Simulation summary

BiTaO₄ in Cmmm, No. 65 was studied in GGA-PBE, where its mean atomic volume equals 14.5 Å3/atom. Experiment gives BiTaO4 (Pnna) a volume of 13.72 Å³/atom (diffraction).